HSE06 run on Bi1 Sb1 Te3, 2D slab (remark: doubtful) finished: E_vac − E_VBM = 5.42 eV
PBE+U run on NiIn2O4 (space group C2) finished: unit-cell edge length a = 9.502 Å, b-axis length = 5.655 Å, c-axis length = 6.523 Å, ∠(a, c) of the conventional cell = 90.40 °
HSE06 run on Br4 Cs1 Cu1 Rb1 (space group I-4m2) finished: largest local magnetic moment (spin contribution) = 0.532 Bohr magnetons
PBEsol run on Hf2 O8 Ti1 Zr1 (space group C2/m) finished: unit-cell edge length a = 11.70 Å, b-axis length = 3.530 Å, c-axis length = 6.062 Å, crystal density = 8.397 g/cc, mean NN distance = 2.121 Å, ∠(a, c) of the conventional cell = 99.62 °
PBEsol run on Cd5S3Se2 (space group R3m), +0.75% uniaxial strain along [0001] finished: m_h* (harmonic average over directions) = 0.242 m_e, elastic strain energy = 0.233 meV/atom, longitudinal stress in uniaxial tension (+) or compression (−) = 0.486 GPa
PBEsol run on Br1 Ca1 Cs1 I2 (space group Pmmm), (001) biaxial strain, ε_∥ = +2%, ε_⊥ = 0 finished: mean NN distance = 3.215 Å, shortest Br–X distance (X in the first shell) = 2.829 Å, longest center-to-vertex distance in the Br coordination polyhedron = 2.829 Å
PBE run on Ti1 W1 (space group Pm-3m), under biaxial strain of -1% in the (001) plane (remark: without LO-TO splitting) finished: highest Γ-point phonon frequency = 247 cm⁻¹
PBE run on F3 Hg1 Rb1 (space group Pm-3m), under biaxial strain of +3% in the (001) plane finished: crystal density = 5.539 g/cc, mean NN distance = 2.517 Å, shortest F–X distance (X in the first shell) = 2.266 Å, longest center-to-vertex distance in the F coordination polyhedron = 2.382 Å, ε_zz (z normal to the (001) plane) = -2.046 %
vdW-DF-cx run on Hf1 O6 Sn2 Zr1 (space group P4/mmm) (remark: doubtful: it includes the strain energy of another functional's geometry) finished: formation energy = -2.62 eV per atom
LAK run on Cd1 Hg1 Te2 (space group P4/mmm) finished: density of states within about 0.2 eV of the Fermi energy = 0.393 states/eV per atom, ⟨v_F⟩ = 7.033 10⁵ m/s
PET-OMAD-S (machine-learned potential) run on Ga5BN4P2 (space group P3m1) (remark: without LO-TO splitting) finished: highest Γ-point phonon frequency = 883 cm⁻¹
PBE run on antimony phosphide, 2D slab, biaxial strain ε_∥ = +1.5% (remark: doubtful) finished: E_vac − E_CBM = 4.00 eV
PBE run on Mn1 Ni1 O2 (space group P4/mmm) finished: formation energy = -0.96 eV per atom
PET-OMAD-S (machine-learned potential) run on Cd4SSeTe2 (space group Pm) finished: lowest zone-centre optic mode frequency (negative when imaginary) = 24.56 cm⁻¹
PET-MAD-S 1.6 (machine-learned potential) run on As1 Ga1 In2 Sb2 (space group C2) (remark: doubtful: it relaxed to a cell whose proportions differ from the given one's by over 8%) finished: atomic volume = 24.8 Å3/atom
PBEsol run on Ni3Cu3Al2 (space group P-4m2), -1.5% biaxial strain in the (110) plane, other dimensions held finished: mean NN distance = 2.455 Å, shortest Ni–X distance (X in the first shell) = 2.440 Å, longest center-to-vertex distance in the Ni coordination polyhedron = 2.583 Å
MACE-MPA-0 (machine-learned potential) run on Hf4 N5 Nb1 (space group R-3m) finished: elastic constant C44 = 150.6 GPa, Poisson's ratio (Voigt–Reuss–Hill average) = 0.308, longitudinal sound velocity v_l (polycrystalline) = 5.934 km s⁻¹, shear sound speed (polycrystalline) = 3.123 km s⁻¹, Debye temperature from elastic constants = 460.1 K
PBEsol run on Ag2 In3 (space group C2/m), at 2 GPa finished: atomic volume = 20.5 Å3/atom
HSE06@PBE run on 4H-silicon carbide (space group P6₃mc), under biaxial strain of -2.4% in the (0001) plane finished: computed direct band gap = 4.327 eV [expt.: unstrained SiC (3C, F-43m): smallest direct gap = 6.0 eV (298 K)]
PBE run on Cr1 N6 Nb4 Ta1 (space group P3m1) finished: formation energy = -1.00 eV per atom
HSE06@PBE run on Ge1 Ru2 Si1 (space group P2₁), uniaxial [010] strain of -2.25%, laterally clamped (remark: doubtful: the step to a band edge, which was taken from another method's bands, may not hold here) finished: computed direct band gap = 0.300 eV [expt.: unstrained RuSi0.5Ge0.5 (alloy, P213): band gap = 0.2 eV (electrical transport)]
LDA run on Ca2 O6 Pb1 Ti1 (space group P4/mmm) finished: computed direct band gap = 1.344 eV
PBE0 run on In1 O3 Sc1 (space group R3c) finished: computed band-gap energy = 4.89 eV
PBEsol run on Ge1 Ni1 Pt1 Si1 (space group P2₁/m) finished: density of states within about 0.2 eV of the Fermi energy = 0.355 states/eV per atom